First-principles data

Task: estimate the transition-state theory on optB88-vdW//r2SCAN+rVV10 result for the reaction HfCp(NMe2)3 → Hf(C5H5)(NMe2)2* + NMe2* (HfCp(NMe2)3 = (cyclopentadienyl)tris(dimethylamido)hafnium) at a full inhibitor layer of butylphosphonic acid (bound by BuPO3H2 → PC4H10O3* + ½ H2; 5.4 per nm²), less one molecule per cell, on bare (110) face of tungsten (1.48 nm² cell, gas at 10 Pa) (remark: not checked against measurements; a surface atom is drawn up, over an unknown barrier; from a constrained structure, not a true saddle; the inhibitors move aside, over an unknown barrier; the reference layer relaxed to a lower form; with estimated vibrations).
Answer: base-10 logarithm of the unimolecular rate constant from the adsorbed state in s⁻¹ at 250 °C -81.0

Q: What does r2SCAN ΔSCF give for the Mo_In defect in bixbyite In2O3 (space group Ia-3) (charge +3, on the In site with 6 O at 2.13 to 2.23 Å, atom: In with 6 O at 2.13 to 2.42 Å, 3.5 Å from the defect) (remark: such values missed their lab check, which had only other elements)?
A: The ΔE_B(In 3d) relative to the same site in the perfect lattice is 1.19 eV, the In 3d core-level shift with respect to the site-averaged pristine bulk value is 1.15 eV, the initial-state term of ΔE_B(In 3d) (defective minus perfect crystal, same site) is 1.23 eV and the final-state contribution to the In 3d core-level shift relative to the same site in the perfect crystal is -0.04 eV.

Task: estimate the HSE06 ΔSCF on r2SCAN+rVV10 geometries result for a C atom (in C3H9Si; bonded to 3 H and Si; one of 3 alike) of the adsorbed product of the step N-H* + SiMe3(NMe2) → N-SiMe3* + HNMe2 on GaN(10-10), with one NH2 on each top Ga and one H on each top N (coverage 1.01 per nm²) (remark: its lab check passed, but had no case like this; the product may have lower forms).
Answer: C 1s BE (vs. E_vac of the adsorbate-free surface, one-point calibration to experiment) 288.33 eV

Q: What does r²SCAN give for intermetallic CaCdSn (space group P-62m)?
A: The lattice parameter a is 7.661 Å and the lattice constant c is 4.690 Å.
Experimentally, it has a = 7.632, c = 4.7 Å.

Task: estimate the transition-state theory on r2SCAN+rVV10 result for the reaction O-H* + MoCl5 → O-MoCl4* + HCl at a full inhibitor layer of (dimethylamino)trimethylsilane (bound by SiMe3(NMe2) + H* → SiC3H9* + C2H7N; 3.4 per nm²), less one molecule per cell, on amorphous TiO2 with 4.1×10¹⁴ OH/cm² (1.46 nm² cell, gas at 10 Pa) (remark: not checked against measurements; one patch of a glass that a learned potential made; with estimated vibrations).
Answer: log10 of the prefactor of the reaction from the adsorbed state in s⁻¹ at 400 °C 13.2 and base-10 logarithm of the unimolecular rate constant from the adsorbed state in s⁻¹ at 400 °C 7.3

Task: estimate the LDA result for Pca2₁ ZrO2 with 12.5% La on cation sites and 6.25% F on anion sites (stress-free, one quasi-random Zr28La4O60F4 cell) (remark: not checked against measurements).
Answer: average high-frequency dielectric constant ε_∞ 5.25

Q: What does r²SCAN give for a Ti_Hf-H_i pair in ordered Hf0.5Zr0.5O2 (space group Pc) (an ordered alloy, in its lowest form at each charge) (remark: not checked against measurements)?
A: The relaxation volume ΔV_rel of the -2 charge state, Fermi energy at the valence band edge is 3.0 Å3 and the relaxation volume for q = -2, E_F at the CBM is -1.2 Å3.

Q: What does harmonic transition-state theory on RPBE//rev-vdW-DF2 give for the reaction CH3C(CH2)CH3* → CH3C(CH2)CH2* + H* on Mo/N-terminated β-Mo2N(001)?
A: The log10 of the rate constant of the forward reaction in s⁻¹ at 200 °C is 8.1, the log10 of the rate constant of the forward reaction in s⁻¹ at 300 °C is 8.8, the log10 of the rate constant of the forward reaction in s⁻¹ at 400 °C is 9.4, the log10 of the reverse reaction rate per site in s⁻¹ at unit coverages and 300 °C is 5.4 and the log10 of the reactive sticking coefficient at 300 °C is -7.8.

Task: estimate the transition-state theory on r2SCAN+rVV10 result for bis(ethylcyclopentadienyl)ruthenium adsorbed on a full inhibitor layer of methanethiol (bound by MeSH → CH3S* + ½ H2; 6.2 per nm²), less one molecule per cell, on clean TiN(100) (1.78 nm² cell, gas at 10 Pa) (remark: not checked against measurements; with estimated vibrations).
Answer: log10 of the equilibrium site occupancy (fraction of sites) by the intact molecule at 250 °C, neglecting reactions -8.7

Q: What does r2SCAN-D4//ωB97X-D3(BJ) give for the gas-phase dissociative ionization e⁻ + SiH(OSiH3) → SiH⁺ + SiH3O + 2 e⁻ (remark: not checked against measurements)?
A: The 0 K thermochemical threshold energy is 13.24 eV.

Q: What does HSE06 on r2SCAN geometries give for InGaZnO4 in the R3m structure with 25% Al occupancy of the Zn positions (dopant density 3.1×10²¹ cm⁻³) (crystal with Ga and Zn in separate layers, periodic array of neutral dopants, at the undoped r2SCAN lattice, no spin-orbit coupling) (remark: this method missed its lab check)?
A: The Moss–Burstein shift from rigid-band filling of the pure host to the same electron concentration is 2.012 eV, the optical effective mass of the undoped host in the rigid-band approximation at the same electron concentration is 0.637 m_e and the unscreened plasma energy of the undoped host in the rigid-band approximation at the same electron concentration is 2.58 eV.

Task: estimate the rev-vdW-DF2//r2SCAN+rVV10 result for the reaction BuSH → SH* + C4H9* (BuSH = butanethiol) on H-terminated Ru(0001) with one H atom in every fcc hollow (1.01 nm² cell) (remark: not checked against measurements).
Answer: energy change from isolated reactants to adsorbed products, surface annealed 0.11 eV